Simulation summary

crystal  symmetry  system  theory  remark  result  experiment
Cs2RbIn6  P4/mmm, No. 123  -  r²SCAN  -  shear modulus μ 6 GPa; Young's modulus of elasticity 16 GPa  -
Ba3Gd2O7  I4/mmm  -  r²SCAN  -  enthalpy of formation -2.91 eV atom⁻¹  -
ZnTa2N4  P212121, No. 19  -  r²SCAN  -  calculated min. direct gap 1.21 eV  -
BaLa2MnO6  Immm  -  r2SCAN+U  -  maximum local magnetic moment 2.59 μB; Js 0.00 T; min(E_non-FM) − EFM -29 meV per magnetic atom  -
AuGaZrO4  P1, No. 1  -  r²SCAN  -  net magnetization 0.00 μB per atom  -
Ba2SrGe2  P21/c, No. 14  -  r²SCAN  -  enthalpy of formation -0.66 eV atom⁻¹  -
VCr3Al2  P4mm, No. 99  element: Al, hole: whole  r2SCAN, with a whole hole  may be 1 to 2 eV off in a magnet with no gap  first-inflection energy of the aluminum K absorption edge with a full 1s core hole 1559.6 eV; position of the lowest-energy peak in the aluminum K-edge X-ray absorption spectrum calculated with a full 1s core hole 1565.4 eV; energy of the strongest Al K-edge peak (full core hole) 1565.4 eV  -
LaGaSiO5  C2/c, No. 15  no spin  r²SCAN  -  calculated bandgap energy 4.97 eV  -
ordered AgGa0.5Al0.5O2  Pnnm, No. 58  -  r²SCAN  -  crystal density 6.80 g/cc; decomposition energy (negative if stable) 7 meV/atom; cohesive energy of the solid 4.74 eV atom⁻¹  -
Nb2VO7  Cm, No. 8  -  r2SCAN+U+rVV10  -  crystal density 4.37 g/cc; decomposition energy (negative if stable) 31 meV/atom  -
R-manganese dioxide  -  -  r2SCAN+U  -  incompressibility 148 GPa  MnO2 (phase not stated): bulk modulus 340 GPa (polycrystal, adiabatic, Birch-Murnaghan fit, initial density 4.31 g/cm3, shock-wave Hugoniot)
RuIr3  Pm-3m, No. 221  -  r²SCAN  -  incompressibility 371 GPa  Ir0.75Ru0.25 (alloy, Fm-3m): bulk modulus 332 GPa (X-ray diffraction in a diamond anvil cell)
BiSc3Te6  Pmc21, No. 26  -  r2SCAN+rVV10  -  enthalpy of formation -1.14 eV atom⁻¹  -
Ge3Te2Se  P-3m1, No. 164  -  r2SCAN+rVV10  -  calculated min. direct gap 0.15 eV  -
Cr2Se2S  P-1  (213) surface  r2SCAN+rVV10  -  E_surf 0.89 J/m^2  -
Mn7C  P2/m  -  r²SCAN  -  mean atomic volume 13.5 A^3/atom  -
Tc3Mn3Sn2  Amm2  -  r²SCAN  the magnetic order is undecided  maximum local magnetic moment 3.66 μB; Js 0.00 T; absolute value of the spin polarization at EF 0.00 %; min(E_non-FM) − EFM -84 meV per magnetic atom  -
Zn2CoMnO4  Pm, No. 6  -  r2SCAN+U  -  maximum longitudinal piezoelectric stress coefficient 1.18 C m⁻²; d33,max 14.0 pC/N; maximum shear piezoelectric coefficient 20.3 pC/N; dh 0.2 pC/N; maximum effective transverse piezoelectric coefficient e31,f 1.30 C m⁻²  -
Cs4SiTe4  P-43n, No. 218  -  SCAN  -  mean atomic volume 48.9 A^3/atom  volume 47.64 Å³/atom (293 K, diffraction)
Cu2PdO3  Cccm, No. 66  -  r2SCAN+U+rVV10  -  shear modulus μ 36 GPa; Young's modulus of elasticity 101 GPa  -
ε-niobium mononitride  -  -  r²SCAN  -  crystal density 8.17 g/cc; decomposition energy (negative if stable) 246 meV/atom; cohesive energy of the solid 6.70 eV atom⁻¹; electronic DOS g(EF) 0.65 per eV per atom  NbN (NaCl type, Fm-3m): cohesive energy 7.405 eV per atom; NbN (hexagonal): density 8.43 g/cm³
RuSiO4  Pmma, No. 51  -  r²SCAN  -  net magnetization 0.00 μB per atom  -
MnTi2O4  P41, No. 76  -  r2SCAN+U  -  mean atomic volume 11.6 A^3/atom  -
Ca2Gd2O5  Pbam  -  r²SCAN  -  mean atomic volume 14.6 A^3/atom  -